First-principles data

At the r2SCAN0 level, tetragonal Cu2CoSnS4 [I-42m, tetragonal] (remark: in its own antiferromagnetic order) shows a total magnetic moment per atom of 0.0 μB per atom.
At the r2SCAN+rVV10 level, niggliite (PtSn) shows a lattice parameter a of 4.119 Å and a cell length c of 5.458 Å. Measurements on it find a = 4.11 Å (NiAs type).
According to HSE06, rhombohedral NdAlO3 has a ΔHf of -3.4 eV atom⁻¹. As measured, it has a formation enthalpy of -1794.1 kJ/mol, or -3.7189 eV/atom (perovskite, 298 K).
According to PBEsol, orthorhombic BeBr2 [Ibam, orthorhombic] has a V/N of 29 Å3/atom. As measured, BeBr2 (Ibam) has a volume of 26.77 Å³/atom (diffraction).
According to PBEsol, orthorhombic Cs2CuCl4 [Pnma, orthorhombic] has a V/N of 32 Å3/atom. As measured, it has a volume of 32.88 Å³/atom (diffraction).
At the PBEsol-1/2 level, Tm2CdS4 thiospinel (structure from r2SCAN relaxation) (remark: 4f levels left out) shows a calculated bandgap of 2.6 eV. Experimentally, it has an optical gap of 2.4 eV (spinel, approximate, optical absorption).
At the B3LYP level, bcc Ta shows a bulk modulus of 200 GPa. Measurements on it find a bulk modulus of 200 GPa (bcc).
At the HSE06 level, lawrencite (FeCl2) [R-3m] shows a V/N of 25 Å3/atom. Measurements on it find a volume of 21.91 Å³/atom (diffraction).
According to B3LYP, B27 FeB has a total magnetic moment per atom of 1.4 μB per atom. When it is measured, the saturation moment per atom is 0.56 μB (FeB type, bulk magnetic measurements).
At the MACE-MPA-0 (a learned potential that was trained on PBE), at its own relaxed structure and not DFT's level, orthorhombic Pd2Ga [Pnma, orthorhombic] shows a ΔHf of -0.6 eV atom⁻¹. As measured, it has a formation enthalpy of -193.2 kJ/mol (powder, direct synthesis calorimetry).
According to G₀W₀@r2SCAN, plus r2SCAN's shift by spin-orbit coupling, defect chalcopyrite ZnGa2Se4 (structure from r2SCAN relaxation) has a calculated smallest direct band-gap energy Eg,dir of 2.77 eV. Experiment gives ZnGa2Se4 (I-4) a band gap of 2.2 eV (defect chalcopyrite, 298 K, approximate).
At the revPBE level, scheelite-type BaMoO4 shows a lattice parameter a of 5.721 Å and a cell length c of 13.161 Å. Experiment gives it a = 5.58, c = 12.82 Å (scheelite, synchrotron powder X-ray diffraction).